Computed values

Q: What does PBEsol give for AgBSi [P63/mmc]?
A: The cell volume per atom is 14 A^3/atom.

When Ag5SbS4 (Cmc21) is measured, a = 7.84, b = 12.47, c = 8.54 Å (diffraction, on the paper's own axes). When unstrained Ag5SbS4 (stephanite, Cmc21) is measured, the density is 6.28 g/cm³ (calculated from X-ray cell).
Task: estimate the PBEsol result for Ag5SbS4 [Cmc21] (+2% biaxial strain in the (010) plane).
Answer: length of lattice vector a 7.843 Å, b-axis lattice constant 11.85 Å, unit-cell edge length c 8.732 Å, crystal density 6.459 g cm⁻³, mean NN distance 2.479 Å and shortest S–neighbor distance in the first coordination shell 2.461 Å

Q: What does vdW-DF-C09 give for cubic Cs2TlMnH6 [Fm-3m]?
A: The density of states N(E) averaged over approximately EF ± 0.2 eV is 0.427 states/eV per atom, the spin polarization near the Fermi level is -30.55 % and the largest local spin magnetic moment μ_spin is 3.040 μ_B.

Q: What does PBEsol give for rhombohedral W2MoN3 [R3] (+1.6% equibiaxial strain in (0001))?
A: The length of lattice vector a is 5.103 Å, the unit-cell edge length c is 18.79 Å, the crystal density is 11.89 g cm⁻³, the mean NN distance is 1.976 Å, the shortest W–neighbor distance in the first coordination shell is 1.971 Å and the first-shell W bond distance (max.) is 2.070 Å.

Task: estimate the revPBE+D3(BJ) result for rhombohedral Na3K2F5 [R-3m].
Answer: cell volume per atom 15 A^3/atom

Task: estimate the rev-vdW-DF2 result for TiNb [Pm-3m] (remark: doubtful: it includes the strain energy of another functional's geometry).
Answer: energy difference ΔE with respect to the Cmmm ordered configuration 31.54 meV per atom

Q: What does SevenNet-0 (machine-learned potential) give for Ti2Co2GeSi [Pmn21] (remark: without LO-TO splitting)?
A: The highest phonon wavenumber at q = 0 (without LO–TO splitting) is 379 cm-1.

Q: What does PBE+D3(BJ) give for monoclinic HfPtS4 [P2/m] (-1.5% equibiaxial strain in (100))?
A: The cell volume per atom is 19 A^3/atom.